Computed values

DFT (PBEsol) run on BeFeNi₂ (P4/mmm, No. 123) finished: total magnetic moment per atom = 0.78 μB per atom
WC run on Cr2CO (P-6m2) (remark: doubtful) finished: computed bandgap = 0.00 eV
DFT-LDA run on WZ indium arsenide, -2.4% (11-20) biaxial strain finished: lowest optical phonon frequency at Γ (imaginary shown as negative) = 32.34 1/cm
PET-MAD-S 1.6 (machine-learned potential) run on GePb₉Sn₆ (R3m, No. 160) finished: elastic stiffness constant C44 = 12.21 GPa, Poisson's ratio (Voigt–Reuss–Hill average) = 0.328, longitudinal acoustic velocity (polycrystalline average) = 2.762 km s⁻¹, aggregate shear-wave velocity VS = 1.399 km s⁻¹, Debye temperature derived from elastic moduli = 138.9 K
B3PW91 run on Cd₂HgS₃ (Imm2, No. 44) finished: computed bandgap = 1.58 eV
Stillinger-Weber (force field) run on Cd₂S₄SeZn₃ (R3m, No. 160) finished: volume = 22.1 Å3/atom
PET-MAD-S 1.6 (machine-learned potential) run on orthorhombic lanthanum tantalate, +3% (001) biaxial strain finished: volume = 14.1 Å3/atom; vs experiment: unstrained LaTaO4 (Cmc21): volume 13.72 Å³/atom (diffraction)
MACE-MPA-0 (machine-learned potential) run on Ag₃AlCu₃Sn (Pm, No. 6), ε_biax = +3.6% in the (001) plane, all other strains zero finished: E(ε) − E(0) = 23.16 meV atom⁻¹, mean in-plane stress σ∥ (positive = tensile) = 5.791 GPa
CHGNet 0.3.0 (machine-learned potential) run on TaVCo4 (F-43m), -3.6% uniaxial strain along [001] finished: E(ε) − E(0) = 5.113 meV atom⁻¹, uniaxial stress (tension positive) = -4.106 GPa
DFT (PBEsol) run on w-boron nitride (P6₃mc, No. 186) finished: elastic stiffness constant C33 = 1053 GPa, elastic stiffness constant C44 = 334.2 GPa, Poisson's ratio (Voigt–Reuss–Hill average) = 0.121, empirical Vickers hardness estimate = 59.02 GPa, longitudinal acoustic velocity (polycrystalline average) = 16.09 km s⁻¹, aggregate shear-wave velocity VS = 10.56 km s⁻¹; vs experiment: Knoop hardness 3400 kgf/mm² (wurtzite), longitudinal speed of sound 16000 m/s, or 16 km/s (wurtzite, orientational average, inelastic X-ray scattering), transverse speed of sound 11450 m/s (wurtzite, orientational average, inelastic X-ray scattering); BN (cubic, F-43m): Poisson's ratio 0.12
PW91 run on CsLaO₆Ti₂ (P4/mmm, No. 123) (remark: doubtful: it includes the strain energy of another functional's geometry) finished: E_f = -2.94 eV atom⁻¹
PBE+D3(BJ) run on indium bismuthide (P4/nmm, No. 129) (remark: doubtful: the pseudopotential, basis or grid may have caused an error; without LO-TO splitting) finished: top zone-centre optical mode = 126 1/cm
SevenNet-l3i5 (machine-learned potential) run on B₂CoFeNi₂ (Fmm2, No. 42), -1.2% strain applied along the [010] axis finished: E(ε) − E(0) = 1.259 meV atom⁻¹, uniaxial stress (tension positive) = -3.841 GPa
PBE+D3(BJ) run on ClNZn₂ (P3m1, No. 156), +2% (0001) biaxial strain finished: E(ε) − E(0) = 7.432 meV atom⁻¹, mean in-plane stress σ∥ (positive = tensile) = 3.520 GPa
PBE+D3(BJ) run on MoReS₂Te₂ (P3m1, No. 156), -0.8% (0001) biaxial strain finished: lattice parameter along the a axis = 3.250 angstrom, lattice parameter c = 12.90 angstrom, density = 8.464 g/cm3, average nearest-neighbor distance ⟨dNN⟩ = 2.500 angstrom, d_min(S–first shell) = 2.359 angstrom, distance from S to its farthest first-shell neighbor = 2.401 angstrom
DFT (PBE) run on Al₃As₄Ga (P2/m, No. 10), -1% (100) biaxial strain finished: mean density of states in a window of roughly ±0.2 eV centred on EF = 0.325 states/eV per atom, E(ε) − E(0) = 1.639 meV atom⁻¹, mean in-plane stress σ∥ (positive = tensile) = -1.255 GPa
BLYP run on scandium monogermanide (Cmcm, No. 63), +0.5% (100) biaxial strain finished: mean density of states in a window of roughly ±0.2 eV centred on EF = 0.531 states/eV per atom, average Fermi velocity = 4.106 10⁵ m/s
DFT (PBEsol) run on tungsten diselenide, 2D form, uniaxial ΔL/L0 = +3% along the in-plane direction orthogonal to a shortest lattice vector finished: resulting in-plane strain in the transverse direction = -0.617 %
PET-OMat-S (machine-learned potential) run on O₁₀Ta₃V (Pm, No. 6), -3% strain applied along the [010] axis finished: E(ε) − E(0) = 8.869 meV atom⁻¹, uniaxial stress (tension positive) = -6.806 GPa
rVV10 run on Mn3Co3Pt2 (P4mm) (remark: not the ground state) finished: total magnetic moment per atom = 1.99 μB per atom
r2SCAN meta-GGA run on MoO₁₂W₃ (I4mm, No. 107), -2.4% [110] uniaxial strain, lateral dimensions fixed (remark: doubtful) finished: direction-averaged hole mass mh (harmonic mean) = 1.566 m_e
PET-OMat-S (machine-learned potential) run on Ga2Al3P3As2 (R3m) finished: incompressibility = 73 GPa
DFT (PBE) run on Al₂GaN₃ (Immm, No. 71), ε_biax = +2% in the (001) plane, all other strains zero (remark: without LO-TO splitting) finished: top zone-centre optical mode = 604 1/cm
r2SCAN meta-GGA run on FeLa₂O₆Sc (R-3, No. 148) finished: largest local spin magnetic moment μ_spin = 4.106 Bohr magnetons